Calculated properties

At the HSE level, orthorhombic RuRh3Al4 [Pmmm, #47] shows a calculated band gap of 0.00 eV.

At the GGA-PBEsol level, hexagonal Al2LaZn3 [P6/mmm, #191] shows a volume of 18.2 Å³/atom.

According to GGA-PBEsol, cubic CsSbF6 [Fm-3m, #225] has a formation energy of -2.60 eV/atom.

According to GGA-PBEsol, orthorhombic Ca2PdNiZn [Imm2, #44] ((001) plane strained biaxially by +3%, remaining dimensions unchanged) has a density of states within about 0.2 eV of the Fermi level of 0.487 states/eV per atom, an energy relative to the unstrained cell of 15.13 meV/atom and a mean in-plane stress, positive in tension of 3.893 GPa.

At the GGA-PBEsol level, tetragonal ScAg5Si [P4/mmm, #123] shows a lowest optical phonon at the zone centre (negative if imaginary) of 78.74 cm⁻¹, a resistivity from phonons at 300 K (in the basal plane) of 17.07 μΩ cm, a resistivity from phonons at 300 K (along c) of 20.30 μΩ cm, an electron-phonon coupling constant λ of 0.424 and an electrons' mean free path at 300 K of 6.627 nm.

At the r²SCAN+SOC level, monoclinic TaNbGe3As [Cm, #8] shows a density of states within about 0.2 eV of the Fermi level of 0.522 states/eV per atom.

At the MACE-MPA-0 (machine-learned potential) level, tetragonal Fe3CoPt2 [P4/mmm, #123] shows a volume of 13.3 Å³/atom.

According to r²SCAN, monoclinic ordered Cs0.5K0.5CdAs0.25P0.75 [Cm, #8] (P = 1 GPa) has a lowest optical phonon at the zone centre (negative if imaginary) of 44.24 cm⁻¹.

According to r²SCAN, tetragonal Cs4TlBr5 [I4, #79] ((001)-plane biaxial strain: +1%) has a volume of 47.5 Å³/atom.

According to LDA, tetragonal CsGaTe2 [P4_2/m, #84] has a hole mass (harmonic mean over directions) of 2.147 m_e, a shear modulus (Hill average) of 4.24 GPa, a Young's modulus (Hill average) of 11.39 GPa, an energy relative to the C2/c structure of 114.6 meV/atom and a Poisson's ratio (Hill average) of 0.344.

At the r²SCAN level, trigonal SrCa2F6 [P-31m, #162] ((0001)-plane biaxial strain: -0.8%) shows a volume of 16.8 Å³/atom.

At the GGA-PBEsol level, orthorhombic ordered Cd0.5Mg0.5S [Pmn2_1, #31] (ε_[001] = +1.2%, uniaxial) (remark: without LO-TO splitting) shows a highest zone-center phonon of 347 cm-1.

According to r²SCAN, BaSrSeSO8 [P3m1] (-1% biaxial strain in the (10-10) plane) has a volume of 17.7 Å³/atom.

According to GGA-PBEsol, rhombohedral CsRb2InCl6 [R3, #146] has a shear modulus (Hill average) of 5.07 GPa, a Young's modulus (Hill average) of 13.68 GPa, an elastic constant C11 of 25.39 GPa, an elastic constant C12 of 15.65 GPa and an elastic constant C13 of 12.07 GPa.

At the TM level, orthorhombic VMoP2 [Imm2, #44] shows a density of states within about 0.2 eV of the Fermi level of 0.521 states/eV per atom and a mean Fermi velocity of 3.785 10⁵ m/s.

According to GGA-PBEsol, rock-salt CaTe [Fm-3m, #225] (P = 1.5 GPa) has a mean electronic relative permittivity of 7.027, a long-wavelength refractive index (mean over directions) of 2.651 and a birefringence (extraordinary less ordinary index) of 0.000.

At the GGA-PBEsol level, rhombohedral Ag2ZnIn [R3m, #160] shows a resistivity times mean free path, ρλ (mean over directions) of 10.12 10⁻¹⁶ Ω m², a resistivity times mean free path, ρλ (in the basal plane) of 9.796 10⁻¹⁶ Ω m², a resistivity times mean free path, ρλ (along c) of 10.83 10⁻¹⁶ Ω m², a Poisson's ratio (Hill average) of 0.411, a longitudinal speed of sound in a polycrystal of 3.187 km/s and a transverse speed of sound in a polycrystal of 1.237 km/s.

At the r²SCAN level, hexagonal TiNbC2 [P-6m2, #187] (remark: doubtful: it includes the strain energy of another functional's geometry) shows a formation energy of -0.72 eV/atom.

According to MACE-MPA-0 (machine-learned potential), tetragonal Ti3In [I4/mmm, #139] (ε_[001] = +1%, uniaxial) (remark: without LO-TO splitting) has a highest zone-center phonon of 195 cm-1.

At the HSE12s+SOC level, orthorhombic Cs2PtS2 [Immm, #71] shows an electron effective mass of 0.89 m_e.

At the optB86b-vdW level, trigonal CdZn5S4Se2 [P3m1, #156] shows an electron effective mass of 0.13 m_e.

Experimentally, unstrained Ga2S3 (Cc) has a density of 3.65 g/cm³ (298 K). Experimentally, unstrained Ga2S3 (P61) has a = 6.385, c = 18.04 Å (diffraction structure determination). According to r²SCAN, hexagonal Ga2S3 ((0001)-plane biaxial strain: -2%) has a lattice constant a of 6.347 Å, a lattice constant c of 18.26 Å, a density of 3.684 g/cm³ and a strain normal to the (0001) plane of 0.663 %.

According to r²SCAN+rVV10+SOC, orthorhombic ordered Ba0.5Sr0.5Mg2InGa [Amm2, #38] has a volume of 26.6 Å³/atom.

At the evGW0@r²SCAN level, tetragonal LiCa2PSe [P4/mmm, #123] shows a calculated smallest direct gap of 2.775 eV.